Computed values

1. AgInSn₂ in P6̄m2, ε_[112̄0] = -3%, uniaxial: GGA-PBEsol calculated energy band gap 0.00 eV
2. cadmium gallium oxide in I4̄: AM05 formation enthalpy -1.57 eV atom⁻¹ [expt.: CdGa2O4 (Fd-3m): formation enthalpy = -1356 kJ/mol (298 K, Kubaschewski's thermochemical tables)]
3. ordered Si₀.₅Sn₀.₅ in P3m1: DFT-LDA compression modulus 64 GPa
4. V2ReRu in Fm-3m: GGA-PBEsol calculated energy band gap 0.00 eV
5. TiSiC2 in P63mc: PET-OMat-S+D3(BJ) (machine-learned potential) isotropic shear modulus μ (Hill approximation) 77.20 GPa, Hill-averaged Young's modulus 203.3 GPa, C11 335.2 GPa, C12 110.0 GPa, C13 129.8 GPa, C33 262.6 GPa
6. ordered AlAs₀.₅Sb₀.₅ in P4̄m2: SevenNet-0+D3(BJ) (machine-learned potential) C44 28.20 GPa, Poisson's ratio (Voigt–Reuss–Hill average) 0.342, theoretical Vickers hardness (H_v, empirical model) 3.332 GPa, polycrystalline longitudinal sound velocity 4.755 km/s, polycrystalline shear wave velocity 2.330 km/s, θ_D from the mean sound velocity 264.4 K
7. TaMo₃CN in Cm: r²SCAN a-axis lattice constant 10.06 angstrom, lattice constant b 2.945 angstrom, c 5.174 angstrom, calculated density 10.88 g/cm³, mean nearest-neighbor separation 2.114 angstrom, β (conventional cell) 99.80 deg
8. Ba₂PbTiO₆ in Fm3̄m: MACE-MPA-0 (machine-learned potential) compression modulus 131 GPa
9. LaMnAl₂ in P4/mmm: MACE-MPA-0 (machine-learned potential) compression modulus 66 GPa
10. GaAlSe₃ in Pmn2₁: r²SCAN effective mass of electrons 0.23 m_0
11. Janus SnSSe in P3m1: PBE+D3(BJ) a-axis lattice constant 3.754 angstrom, c 5.910 angstrom, calculated density 5.290 g/cm³, mean nearest-neighbor separation 2.643 angstrom, distance from tin to the closest atom in its first coordination shell 2.615 angstrom, largest Sn–ligand distance in the first coordination shell 2.700 angstrom
12. CaCdZnTe₃ in P3m1: SevenNet-0+D3(BJ) (machine-learned potential) minimum optical phonon frequency ω_min at the Γ point (imaginary modes negative) 18.98 cm⁻¹
13. MoWS₂Se₂ in P6̄m2: DFT-LDA directionally averaged hole effective mass (harmonic mean) 0.758 m_0
14. ScLuTi₂O₆ in P3̄m1, (101̄0)-plane biaxial strain: +2.4%, cell clamped out of plane: GGA-PBE calculated energy band gap 0.00 eV
15. TaAl in P6̄m2: PET-OMat-S (machine-learned potential) (remark: without LO-TO splitting) highest phonon wavenumber at q = 0 (without LO–TO splitting) 357 cm⁻¹
16. Ca₃HgO₄ in P4/mmm: GGA-PBEsol calculated density 5.832 g/cm³, mean nearest-neighbor separation 2.354 angstrom, a-axis lattice constant 3.389 angstrom, c 9.541 angstrom, average Hg-site bond length (6 nearest neighbors) 2.412 angstrom
17. PdWTe₄ in P3̄m1: DFT-LDA (remark: doubtful: it includes the strain energy of another functional's geometry) formation enthalpy 0.00 eV atom⁻¹
18. zinc-blende aluminium nitride, under biaxial strain of +2% in the (111) plane: GW (G₀W₀@PBE) calculated energy band gap 4.50 eV [expt.: unstrained AlN (zincblende, F-43m): band gap = 5.4 eV (0 K)]
19. tetragonal strontium magnesium tungstate, under biaxial strain of -3% in the (001) plane: revPBE+SOC (remark: doubtful) effective mass of electrons 1.43 m_0
20. ordered W₀.₅Mo₀.₅Se₂ in P6̄m2: PBE+D3(BJ) directionally averaged hole effective mass (harmonic mean) 0.873 m_0
21. Si3CGe2 in P3m1, -3% biaxial strain in the (0001) plane: GGA-PBEsol a-axis lattice constant 3.533 angstrom, c 9.256 angstrom, calculated density 4.008 g/cm³, mean nearest-neighbor separation 2.131 angstrom, distance from germanium to the closest atom in its first coordination shell 2.288 angstrom, largest Ge–ligand distance in the first coordination shell 2.386 angstrom
22. BiFe₂AlO₆ in R3, shear strain of +3.6% between the [11̄00] and [0001] directions: GGA-PBE mean nearest-neighbor separation 1.985 angstrom, distance from iron to the closest atom in its first coordination shell 1.940 angstrom, largest Fe–ligand distance in the first coordination shell 2.278 angstrom
23. tantalum digermanide in I4/mmm: GGA-PBEsol (remark: without LO-TO splitting) highest phonon wavenumber at q = 0 (without LO–TO splitting) 227 cm⁻¹
24. orthorhombic platinum monosilicide in Pnma, ε_[010] = +2%, uniaxial: GGA-PBE density of states within about 0.2 eV of the Fermi energy 0.233 states/eV per atom, strain energy 3.175 meV atom⁻¹, applied uniaxial stress (σ > 0 for tension) 3.287 GPa